Measurements on Sc2Si2O7 (C2/m) find a = 6.505, b = 8.501, c = 4.68 Å (295 K, powder X-ray diffraction, on the paper's own axes). According to PBEsol, thortveitite (Sc2Si2O7) (C2/m) has a lattice constant a of 6.479 Å, a lattice constant b of 8.488 Å and a lattice constant c of 4.696 Å.
According to rVV10, Sn substituting for Ti in TiBr2I (Cmcm) (1 in 8) has a lattice constant a of 11.41 Å, a lattice constant b of 6.962 Å, a lattice constant c of 6.481 Å, a mean distance from the doped site to its 8 nearest neighbours of 3.132 Å and a change in volume per atom of 4.861 %.